Simulation summary

MACE-MPA-0 (machine-learned potential) predicts that ordered Ta₀.₃₇₅Nb₀.₆₂₅ (R32, no. 155) has a Hill-averaged shear modulus GH of 42.68 GPa, an E_Hill of 118.8 GPa, a C11 of 236.0 GPa, a C12 of 152.1 GPa, a C13 of 159.7 GPa and a C33 of 237.2 GPa. PET-OMat-S (machine-learned potential) predicts that 15R-ZnS (-0.75% uniaxial strain parallel to [0001]) has a ΔE vs. the undeformed cell of 0.427 meV/atom and a uniaxial stress (tension positive) of -0.901 GPa. DD-PBE0 predicts that PbClI (C2/m, no. 12) has a computed band gap of 3.70 eV. r²SCAN gives CsYCdCl6 (P312) a mean atomic volume of 35.3 Å³ per atom. vdW-DF2 gives Mg2NiGaO6 (R3) (-0.5% biaxial strain in the (0001) plane) an electronic density of states near the Fermi level (within about 0.2 eV) of 0.564 states/eV per atom, a spin polarization around the Fermi energy of -77.80 % and a maximum local spin moment of 0.196 μ_B. PBEsol gives GaAu₂PtSc₄ (R3̄m, no. 166) a C33 of 196.5 GPa, a C44 of 36.12 GPa, a VRH Poisson's ratio of 0.344, a polycrystalline longitudinal elastic wave velocity vl of 4.217 km s⁻¹, a S-wave velocity of the polycrystalline material of 2.057 km s⁻¹ and a θD from elastic constants of 260.7 K. LDA gives HfZrB4 (P6/mmm) (-1% biaxial strain in the (10-10) plane) a mean atomic volume of 9.5 Å³ per atom. PBEsol predicts that Co₅Cr (Amm2, no. 38) (remark: doubtful) has a magnetization M of 0.72 μ_B/atom. HSE06 gives BeHg₂SeTe₂ (P3m1, no. 156) a mean atomic volume of 29.1 Å³ per atom. TPSS gives Ir₃CoLa₂B₄C₂ (C222, no. 21) an electronic density of states near the Fermi level (within about 0.4 eV) of 0.560 states/eV per atom. LDA predicts that Pt₇Ru₂ (P3̄1m, no. 162) has an electronic density of states near the Fermi level (within about 0.2 eV) of 1.429 states/eV per atom. LDA predicts that HfSi₅N₈ (F4̄3m, no. 216) has a computed band gap of 3.17 eV. r2SCAN+D3(BJ) gives Bi₂Ge₃O₉ (P6₃/m, no. 176) ((112̄0)-plane biaxial strain: -3.6%, cell clamped out of plane) a harmonic mean of the directional hole effective masses of 1.120 m0, a ΔE vs. the undeformed cell of 21.24 meV/atom and a mean in-plane stress (negative in compression) of -6.698 GPa. HSE06 gives Zn₂Co₃B₂ (Cmmm, no. 65) (remark: doubtful: the cell isn't fully relaxed) a mean atomic volume of 10.3 Å³ per atom. r²SCAN gives ordered La₂S₀.₅Se₂.₅ (Immm, no. 71) a ΔEf of -2.30 eV per atom. rev-vdW-DF2 gives Ga₄Nb₃Ti (Pmm2, no. 25) (+3% (001) biaxial strain) a computed band gap of 0.00 eV. r²SCAN gives C₁₄H₁₈Ag₂Cl₄As₂ (C2/m, no. 12) (remark: doubtful: it includes the strain energy of another functional's geometry) a ΔEf of -0.10 eV per atom. PBEsol gives ordered Sn₀.₅Ge₀.₅Ga₂Se₄ (R3m, no. 160) a reflectance at 589 nm of 32.47 %, a real part of the complex refractive index at 589 nm of 3.323, a 589 nm extinction coefficient of 0.997, a real part of the complex refractive index at 193 nm of 1.250 and a 193 nm extinction coefficient of 2.379. r²SCAN predicts that Ga₃MoZr₄ (I4/mcm, no. 140) (at 4 GPa) has a relative volume change of -2.844 %. r²SCAN gives TiAlLaO₅ (C2/c, no. 15) (-3% (001) biaxial strain) a mean atomic volume of 12.0 Å³ per atom. HLE16 gives Ba2AgCuTe2F2 (P-4m2) an electron effective mass of 0.46 m0. SCAN gives HCl (Pnma, no. 62) (at 6 GPa) a computed smallest valence-to-conduction band gap at the same k-point of 5.714 eV. PBEsol+DMFT predicts that CsCl-type AlFe (strained +3% in shear between [001] and [110]) has a highest long-lived on-site d-electron moment in the paramagnetic (PM) phase of 0.584 μ_B, a largest unscreened (instantaneous) d-shell local moment of 1.728 μ_B and a m*/m_band of 1.737. r²SCAN gives TaAs (I4₁md, no. 109) (+2% strain along the [100] axis, no transverse cell relaxation) an average distance from each atom to its closest neighbor of 2.626 Å, a minimum first-shell coordination distance d_min of As of 2.620 Å and a longest As–neighbour distance in the first coordination sphere of 2.640 Å. HSE06 predicts that ordered BaCuP₀.₅As₀.₅ (P6̄m2, no. 187) (+1.5% (101̄0) biaxial strain) has an electronic density of states near the Fermi level (within about 0.2 eV) of 0.034 states/eV per atom. r²SCAN predicts that RuNiF₆ (P312, no. 149) has a ΔEf of -2.06 eV per atom. PBEsol predicts that Co₂RuFeY₄ (Pm, no. 6) ((010)-plane biaxial strain: +1.5%, cell clamped out of plane) has a magnetization M of 0.26 μ_B/atom. LDA+U gives WMnAg₂O₆ (R3, no. 146) a magnetization M of 0.30 μ_B/atom. r2SCAN+D4 predicts that GaAl2C (P63/mmc) has a ΔEf of -0.09 eV per atom. RPA@r2SCAN gives NiScNS (P4/mmm, no. 123) a ΔEf of -0.97 eV per atom. sX-LDA predicts that Te (R3̄, no. 148) (at 0.5 GPa) has a computed band gap of 0.93 eV. In experiments on Te (P3121) at ambient pressure, the band gap is 0.33 eV. r²SCAN gives ZrCo2P2 (P-3m1) (remark: doubtful: the average over energy may be far from the value at the Fermi level itself, and can even change the other way) an electronic density of states near the Fermi level (within about 0.2 eV) of 0.791 states/eV per atom.